Calculated properties

compound & space group & case & functional & volume [Å³/atom] & lab value \\
\hline
Y4AuZn & P4/mmm & - & OFR2 & 26.0 & - \\
tetragonal Ca$_{2}$MgNSb & P4/mmm & - & GGA-PBEsol & 20.2 & - \\
trigonal LaScNi$_{2}$Sn$_{2}$ & P$\bar{3}$m1 & - & r2SCAN meta-GGA & 20.9 & - \\
BeTe & P42/mnm & - & GFN1-xTB (tight binding) & 22.6 & - \\
trigonal Cs$_{2}$LiRhF$_{6}$ & P$\bar{3}$m1 & - & r2SCAN+D3(BJ) & 16.8 & - \\
cubic LiZrIrGe & F$\bar{4}$3m & - & GGA-PBEsol & 15.0 & - \\
Si4C3Ge & P-43m & at 16 GPa & GGA-PBEsol & 11.6 & - \\
rhombohedral Pb$_{3}$CdS$_{2}$Se$_{2}$ & R3m & -4.5% uniaxial strain along [11-20] & r2SCANh+SOC & 26.4 & - \\
monoclinic LiCu$_{2}$VSe$_{3}$S & Cm & - & PET-OMat-S (machine-learned potential) & 23.4 & - \\
monoclinic SnBr$_{2}$I$_{2}$ & C2/c & - & rVV10 & 39.4 & - \\
MgCdSSe & Pmm2 & - & PET-OMAD-S (machine-learned potential) & 25.3 & - \\
orthorhombic Ga$_{2}$InAsSb$_{2}$ & Imm2 & +1.5% uniaxial strain along [001] & r2SCAN meta-GGA & 28.9 & - \\
monoclinic CdIn$_{2}$GeSbAs$_{3}$ & Cm & - & PET-OMat-S+D3(BJ) (machine-learned potential) & 28.4 & - \\
orthorhombic ZrNiSi & Pnma & - & r2SCAN meta-GGA & 14.9 & - \\
tetragonal Ga$_{2}$AlAs$_{3}$ & I$\bar{4}$m2 & +2% biaxial strain in the (001) plane & PBEsol+D3(BJ) & 22.8 & - \\
tetragonal Ni$_{8}$Sn & I4/mmm & -1.5% biaxial strain in the (001) plane & SevenNet-l3i5 (machine-learned potential) & 11.6 & - \\
VNi6Sn & P4/mmm & - & PET-OMat-S (machine-learned potential) & 12.1 & - \\
rock-salt tantalum(IV) carbide & Fm$\bar{3}$m & +3% uniaxial strain along [111] & N12 & 10.9 & unstrained TaC (Fm-3m): volume 11.04 Å³/atom (diffraction) \\
MgScPt & Cmcm & -4.5% biaxial strain in the (001) plane & PET-OMat-S (machine-learned potential) & 18.2 & - \\
trigonal ordered Ba$_{0.25}$Sr$_{1.75}$Au & P3m1 & - & r2SCAN meta-GGA & 43.3 & - \\
tetragonal Mg$_{4}$RhNi & P4/mmm & - & r2SCAN-L & 16.5 & - \\
ZrTiN2 & C2/m & - & r2SCAN-L & 11.0 & - \\
SiGe & Iba2 & - & BEEF-vdW & 20.3 & - \\
K2Li2TiTe4 & C222 & - & rev-vdW-DF2 & 32.6 & - \\
RuPb4P4 & P1 & - & r2SCAN meta-GGA & 24.5 & - \\
HfNb3S6Te2 & P3m1 & - & HSE06+D3(BJ) & 20.4 & - \\
MgAl2SeSTe2 & P1 & - & r2SCAN meta-GGA & 28.3 & - \\
tetragonal TaCu$_{2}$ & I4/mmm & - & r2SCAN meta-GGA & 13.7 & - \\
orthorhombic InGa$_{2}$N$_{3}$ & Imm2 & - & DFT-LDA & 12.3 & - \\
emplectite CuBiS$_{2}$ & - & - & r2SCAN meta-GGA & 22.0 & volume 21.81 Å³/atom (diffraction) \\
trigonal BaZnPH & P3m1 & - & r2SCAN meta-GGA & 19.4 & - \\
A-type Y2O3 & P-3m1 & - & vdW-DF-cx & 13.4 & Y2O3 (Ia-3): volume 14.90 Å³/atom (295 K, diffraction) \\